First-principles data

vacancy-ordered double perovskite rubidium hexaiodotellurate(IV) (P4/mnc, no. 128) / DFT (LDA) / calculated maximum gap around the Fermi energy 1.482 eV / calculated gap between the highest occupied and lowest unoccupied levels 1.482 eV; vs expt.: optical gap 1.46 eV (300 K, diffuse reflectance)
Na2LiTlCl6 (R3, no. 146), neutral Na on the Tl site, 40 atoms per supercell / SCAN+rVV10 / calculated maximum gap around the Fermi energy 3.662 eV / calculated gap between the highest occupied and lowest unoccupied levels 0.967 eV
SrCa2P2 (P-3m1) / DFT-r2SCAN / K0 44 GPa
PuRu (110) surface (Pm-3m, no. 221), slab thickness = 14.1 Å / DFT-PBEsol (remark: doubtful) / near-Fermi-level density of states (DOS, window half-width ≈ 0.2 eV) 2.691 states/eV per atom / degree of spin polarisation around EF 76.54 % / largest local magnetic moment (spin contribution) 4.807 μ_B